Calculated properties

## hexagonal tungsten disilicide [No. 180]
PBE results
lattice parameter along the a axis: 4.613 Å
c-axis lattice parameter: 6.646 Å
ρ: 9.762 g/cm³
average nearest-neighbor distance: 2.579 Å
smallest first-neighbour distance of silicon: 2.573 Å
longest center-to-vertex distance in the Si coordination polyhedron: 2.688 Å
measured: a = 4.614, c = 6.414 Å (hexagonal), density = 10.12 g/cm³ (CrSi2 type (C40), X-ray density)

## ZrNbP [No. 62]
PBEsol results
lattice parameter along the a axis: 6.829 Å
b-axis lattice constant: 3.540 Å
c-axis lattice parameter: 8.241 Å
ρ: 7.171 g/cm³
average nearest-neighbor distance: 2.583 Å
smallest first-neighbour distance of niobium: 2.527 Å
measured: a = 6.886, b = 3.571, c = 8.337 Å (diffraction, on the paper's own axes)

## HfMoN₂ [No. 58], -1% [010] uniaxial strain
PBEsol results
lattice parameter along the a axis: 5.039 Å
b-axis lattice constant: 5.678 Å
c-axis lattice parameter: 2.979 Å
ρ: 11.79 g/cm³
average nearest-neighbor distance: 2.211 Å
smallest first-neighbour distance of nitrogen: 2.210 Å

## Li₂Zn₂AlSb [No. 160], +1% [0001] uniaxial strain
LDA results
lattice parameter along the a axis: 4.334 Å
c-axis lattice parameter: 19.44 Å
ρ: 4.622 g/cm³
average nearest-neighbor distance: 2.614 Å
smallest first-neighbour distance of lithium: 2.676 Å
longest center-to-vertex distance in the Li coordination polyhedron: 3.273 Å

## ScVMo₂ [No. 10]
PBEsol results
lattice parameter along the a axis: 2.765 Å
b-axis lattice constant: 4.286 Å
c-axis lattice parameter: 5.345 Å
ρ: 7.629 g/cm³
average nearest-neighbor distance: 2.647 Å
conventional unit-cell parameter β: 98.52 deg

## tetragonal perovskite barium titanate, -1.2% [110] uniaxial strain
PBEsol results
lattice parameter along the a axis: 3.946 Å
c-axis lattice parameter: 4.102 Å
ρ: 6.064 g/cm³
average nearest-neighbor distance: 2.081 Å
smallest first-neighbour distance of barium: 2.775 Å
longest center-to-vertex distance in the Ba coordination polyhedron: 2.908 Å
measured: unstrained BaTiO3 (P4mm): a = 3.996, c = 4.029 Å (powder XRD); unstrained BaTiO3 (tetragonal, P4mm): density = 6.02 g/cm³ (calculated from crystal structure)

## WMoS₃Te [No. 44], (010) biaxial strain, ε = -0.75%
PBE+D3(BJ) results
lattice parameter along the a axis: 3.211 Å
b-axis lattice constant: 25.74 Å
c-axis lattice parameter: 5.516 Å
ρ: 7.336 g/cm³
average nearest-neighbor distance: 2.450 Å
smallest first-neighbour distance of molybdenum: 2.401 Å

## YHfRu2 [P4/mmm], -1.2% biaxial strain in the (001) plane
PBE results
lattice parameter along the a axis: 3.264 Å
c-axis lattice parameter: 6.778 Å
ρ: 10.80 g/cm³
average nearest-neighbor distance: 2.825 Å
smallest first-neighbour distance of yttrium: 2.945 Å
longest center-to-vertex distance in the Y coordination polyhedron: 3.389 Å

## SbTe [No. 164]
PBEsol results
lattice parameter along the a axis: 4.297 Å
c-axis lattice parameter: 23.32 Å
ρ: 6.663 g/cm³
average nearest-neighbor distance: 3.019 Å
min. NN distance for Sb: 2.929 Å
measured: a = 4.26, c = 23.9 Å (BiSe type)

## Bi₃SbSe₃Te₃ [No. 8]
PBEsol results
lattice parameter along the a axis: 19.80 Å
b-axis lattice constant: 4.219 Å
c-axis lattice parameter: 7.301 Å
ρ: 7.521 g/cm³
average nearest-neighbor distance: 2.928 Å
conventional unit-cell parameter β: 97.83 deg

## CaCoNiP₂ [No. 119], +1.2% [001] uniaxial strain
PBEsol results
lattice parameter along the a axis: 3.826 Å
c-axis lattice parameter: 9.468 Å
ρ: 5.263 g/cm³
average nearest-neighbor distance: 2.387 Å
smallest first-neighbour distance of calcium: 2.957 Å
longest center-to-vertex distance in the Ca coordination polyhedron: 3.043 Å

## YNbPtZn [Pm], -1% biaxial strain in the (001) plane
PBE results
lattice parameter along the a axis: 3.377 Å
b-axis lattice constant: 4.413 Å
c-axis lattice parameter: 5.320 Å
ρ: 9.480 g/cm³
average nearest-neighbor distance: 2.703 Å
smallest first-neighbour distance of niobium: 2.634 Å

## ordered GaTe₀.₅Se₀.₅ [No. 187], (0001) biaxial strain, ε = +2.4%
PBE+D3(BJ) results
lattice parameter along the a axis: 4.032 Å
c-axis lattice parameter: 15.89 Å
ρ: 5.136 g/cm³
average nearest-neighbor distance: 2.528 Å
smallest first-neighbour distance of tellurium: 2.662 Å
longest center-to-vertex distance in the Te coordination polyhedron: 2.662 Å

## ordered Ga₀.₅Al₀.₅As [No. 164]
r2SCAN results
lattice parameter along the a axis: 3.774 Å
c-axis lattice parameter: 6.057 Å
ρ: 5.479 g/cm³
average nearest-neighbor distance: 2.641 Å

## Ni2PdIn3 [Cmmm], +2% biaxial strain in the (001) plane
r2SCAN results
lattice parameter along the a axis: 5.521 Å
b-axis lattice constant: 9.402 Å
c-axis lattice parameter: 4.324 Å
ρ: 8.408 g/cm³
average nearest-neighbor distance: 2.671 Å
smallest first-neighbour distance of palladium: 2.726 Å

## SnPtSe4 [P2/m], +0.5% biaxial strain in the (100) plane
r2SCAN+D3(BJ) results
lattice parameter along the a axis: 5.717 Å
b-axis lattice constant: 3.800 Å
c-axis lattice parameter: 6.550 Å
ρ: 7.350 g/cm³
average nearest-neighbor distance: 2.556 Å
smallest first-neighbour distance of tin: 2.680 Å

## ZrSnS₄, atomically thin sheet
PBEsol results
lattice parameter along the a axis: 3.628 Å
b-axis lattice constant: 6.379 Å
average nearest-neighbor distance: 2.546 Å
thickness excluding van der Waals radii: 2.929 Å

## LaNi₅In [No. 194]
PBE results
lattice parameter along the a axis: 4.945 Å
c-axis lattice parameter: 19.93 Å
measured: a = 4.957, c = 19.969 Å (single crystal, single-crystal X-ray diffraction)

## HfWCN [No. 156], +1% [0001] uniaxial strain
PBEsol results
lattice parameter along the a axis: 2.967 Å
c-axis lattice parameter: 5.828 Å
ρ: 14.51 g/cm³
average nearest-neighbor distance: 2.209 Å
smallest first-neighbour distance of tungsten: 2.161 Å
longest center-to-vertex distance in the W coordination polyhedron: 2.190 Å

## MoPb2 [P6422], -0.75% uniaxial strain along [1-100]
PBEsol results
lattice parameter along the a axis: 5.406 Å
c-axis lattice parameter: 7.562 Å
ρ: 13.21 g/cm³
average nearest-neighbor distance: 2.954 Å
smallest first-neighbour distance of lead: 2.953 Å
longest center-to-vertex distance in the Pb coordination polyhedron: 3.774 Å

## Hf₃ZrTi₂N₆ [No. 2], (001) biaxial strain, ε = -0.8%
r2SCAN results
lattice parameter along the a axis: 3.127 Å
b-axis lattice constant: 5.402 Å
c-axis lattice parameter: 8.360 Å
ρ: 10.20 g/cm³
average nearest-neighbor distance: 2.195 Å
smallest first-neighbour distance of nitrogen: 2.170 Å

## LaCu2 [P6/mmm]
r2SCAN results
lattice parameter along the a axis: 4.305 Å
c-axis lattice parameter: 3.855 Å
ρ: 7.139 g/cm³
average nearest-neighbor distance: 2.705 Å
measured: a = 4.345, c = 3.819 Å (diffraction)

## K2ClBr [R-3m], +1.5% biaxial strain in the (0001) plane
PBEsol results
lattice parameter along the a axis: 4.571 Å
c-axis lattice parameter: 21.75 Å
ρ: 2.450 g/cm³
average nearest-neighbor distance: 3.177 Å
smallest first-neighbour distance of bromine: 3.253 Å
longest center-to-vertex distance in the Br coordination polyhedron: 3.253 Å

## NaLaAg₂Zn₂ [No. 8], -0.8% [010] uniaxial strain
PBEsol results
lattice parameter along the a axis: 10.43 Å
b-axis lattice constant: 4.626 Å
c-axis lattice parameter: 7.249 Å
ρ: 6.627 g/cm³
average nearest-neighbor distance: 2.772 Å
smallest first-neighbour distance of lanthanum: 3.089 Å